DFT-r2SCAN predicts that RuAc2O6 (#14) has an Ac 6d electron count per atom (filled states) of 1.0, a DOS-weighted average of E − E_VBM over occupied Ac 6d states of -3.13 eV, an Ac 5f electron count per atom (filled states) of 0.4, a DOS-weighted average of E − E_VBM over occupied Ac 5f states of -2.56 eV, a Ru 4d electron count per atom (filled states) of 5.4 and a DOS-weighted average of E − E_VBM over occupied Ru 4d states of -4.78 eV.
r²SCAN+rVV10 predicts that Au2K2Se3 (#15) has an enthalpy of formation of -0.68 eV atom⁻¹.
DFT-r2SCAN predicts that Au5Pd6Sb (#71) has a density of states at the Fermi energy including spin-orbit interaction of 0.28 per eV per atom.
r²SCAN+rVV10 gives AlTlRb2Sb2 (#72) a DOS effective mass md* of the conduction band of 1.5 m_e, an electron effective density of states (Nc) at 300 K of 4.7e+19 per cm³, an energy separation between the two lowest conduction bands of 0.00 eV, an effective mass of a hole (m*h) of 0.70 m_e, a hole DOS effective mass of 2.0 m_e and an effective valence band density of states (300 K) of 7.2e+19 per cm³.
DFT-r2SCAN predicts that NiCoTi4 (#124) has a Ti 3d electron count per atom (filled states) of 2.9, an occupied Ti 3d band centre relative to EF of -1.49 eV, a Co 3d electron count per atom (filled states) of 7.9, an occupied Co 3d band centre relative to EF of -2.31 eV, a Ni 3d electron count per atom (filled states) of 8.8 and an occupied Ni 3d band centre relative to EF of -2.66 eV.
DFT-r2SCAN gives dinickel boride (#2) a density of states at the Fermi energy of 0.45 per eV per atom.
DFT-r2SCAN gives BiYO3 (#161) a G of 26.9 GPa, an elastic modulus of 68.1 GPa, a Poisson coefficient of 0.27, a crystal density of 7.23 g/cc, a bulk modulus under hydrostatic loading of 45.5 GPa and a universal anisotropy index A^U of 1.6.
DFT-r2SCAN predicts that Co4Fe (#166) has a Re εr at 633 nm wavelength of -1.9 and an absorptive part ε2 of the complex permittivity for 633 nm light of 13.
r²SCAN+rVV10 predicts that gallium(III) selenide (#14) has an average volume per atom of 26.1 Å3/atom. Measurements on Ga2Se3 (Cc) find a volume of 24.56 Å³/atom (diffraction).
DFT-r2SCAN predicts that Rh3Nb13 (#38) has an ε2^inter(0.5 eV) of 139, an ε2^inter(0.75 eV) of 92, an ε2^inter(1 eV) of 68, an ε2^inter(1.25 eV) of 53, an ε2^inter(1.5 eV) of 41 and an ε2^inter(2 eV) of 31.
r²SCAN+rVV10 gives C16H18ClNO (#2) a DOS effective mass md* of the conduction band of 10 m_e, an electron effective density of states (Nc) at 300 K of 8.4e+20 per cm³, an energy separation between the two lowest conduction bands of 0.19 eV, an effective mass of a hole (m*h) of 16 m_e, a hole DOS effective mass of 12 m_e and an effective valence band density of states (300 K) of 1e+21 per cm³.
DFT-HSE06 gives VBaSe2S (#38) a calculated band-gap energy of 0.00 eV.
r²SCAN+rVV10 gives PuTl3Sb2Se6 (#12) a zz component of the Sb electric-field-gradient tensor in its principal axis system of -2.52 ×10²¹ V/m², an asymmetry parameter η of the Sb EFG tensor of 0.16, a magnitude of the Sb quadrupole coupling constant of 33.1 MHz and a highest NQR transition frequency for Sb of 9.89 MHz.
r²SCAN+rVV10 shifted to the HSE06 gap gives Au2K4IBr (#10) a long-wavelength refractive index of 1.94, a clamped-ion dielectric permittivity ε(∞) of 3.76, an index of refraction at 589 nm of 2.06, a static electronic birefringence of 0.030, a Δn at 589 nm of 0.065 and a νd of 9.5.
DFT-r2SCAN gives Nd3O7P (#12) a shortest P–O distance of 1.53 Å and a shortest Nd–O distance of 2.30 Å.
DFT-r2SCAN predicts that BiMg2N (#166) has a calculated band-gap energy of 0.00 eV.
r²SCAN+rVV10 predicts that ordered In0.5Ga0.5Cl2 (#62) has an In 5s electron count per atom (filled states) of 2.0, a DOS-weighted average of E − E_VBM over occupied In 5s states of -1.54 eV, an In 5p electron count per atom (filled states) of 0.6, a Ga 4s electron count per atom (filled states) of 0.8, a DOS-weighted average of E − E_VBM over occupied Ga 4s states of -8.61 eV and a Ga 4p electron count per atom (filled states) of 1.5.
r²SCAN+rVV10 predicts that GaTeF (#6) has an enthalpy of formation of -1.41 eV atom⁻¹.
DFT-r2SCAN gives SrAg4As2 (R-3m) a shortest Ag–As distance of 2.69 Å and a shortest Sr–As distance of 3.24 Å.
DFT-r2SCAN predicts that UBiCsO6 (#74) has an enthalpy of formation of -2.21 eV atom⁻¹.
DFT-r2SCAN predicts that Rh3PdK3O8 (#166) has an average QTAIM charge of K of 0.84 e, an average QTAIM charge of Pd of 1.33 e, an average QTAIM charge of Rh of 1.34 e and an average QTAIM charge of O of -0.99 e.
DFT-r2SCAN predicts that Mo3V3Si2 (#25) has an ε2^inter(0.5 eV) of 65, an ε2^inter(0.75 eV) of 58, an ε2^inter(1 eV) of 57, an ε2^inter(1.25 eV) of 45, an ε2^inter(1.5 eV) of 38 and an ε2^inter(2 eV) of 37.
DFT-HSE06 predicts that H2SeO4 (P212121) has a calculated min. direct gap of 5.79 eV and a bandgap calculated with spin–orbit coupling (SOC) of 5.73 eV.
DFT-r2SCAN predicts that SnAg2La5 (#140) has a plasma energy of 1.90 eV, a √⟨v_F²⟩ of 2.06 ×10⁵ m/s, an interconnect figure of merit ρλ of 31.2 ×10⁻¹⁶ Ω m², a minimum unscreened plasma frequency of 1.82 eV, an ωp,max of 1.95 eV and a resistivity–mean free path product along the best axis of 30.6 ×10⁻¹⁶ Ω m².
DFT-r2SCAN predicts that W2VTi (#216) has an average volume per atom of 15.5 Å3/atom.
r²SCAN shifted to the HSE06 gap gives Nb3SrO7N (#8) a long-wavelength refractive index of 2.20, a clamped-ion dielectric permittivity ε(∞) of 4.83, an index of refraction at 589 nm of 2.29, a static electronic birefringence of 0.088, a Δn at 589 nm of 0.097 and a νd of 16.
DFT-r2SCAN predicts that HfNF (R-3m) has a mean atoms-in-molecules (AIM) basin volume for Hf of 10.4 Å^3, a mean atoms-in-molecules (AIM) basin volume for N of 13.2 Å^3 and a mean atoms-in-molecules (AIM) basin volume for F of 10.9 Å^3.
r²SCAN+rVV10 shifted to the HSE06 gap gives MgCs2Te2 (#72) a threshold energy for direct absorption of 1 per micrometer of 3.45 eV, a calculated E_onset − Eg of 0.33 eV, a threshold energy for direct absorption of 10 per micrometer of 3.90 eV, a direct contribution to the absorption coefficient at 589 nm of 0.00 per μm and an ideal solar conversion efficiency of a 0.5 micron thick PV cell without phonon-assisted absorption of 1.4 %.
DFT-r2SCAN gives Pd6VZr (#123) an ε2^inter(0.5 eV) of 26, an ε2^inter(0.75 eV) of 24, an ε2^inter(1 eV) of 16, an ε2^inter(1.25 eV) of 17, an ε2^inter(1.5 eV) of 28 and an ε2^inter(2 eV) of 40.
DFT-r2SCAN gives NaSi (C2/c) an E(VB) − E(VB−1) of 0.05 eV.
r²SCAN+rVV10 predicts that OsNaKCl6 (#149) has an enthalpy of formation of -1.35 eV atom⁻¹.
r²SCAN+U predicts that Co2Y2O7 (#148) has an average volume per atom of 10.8 Å3/atom.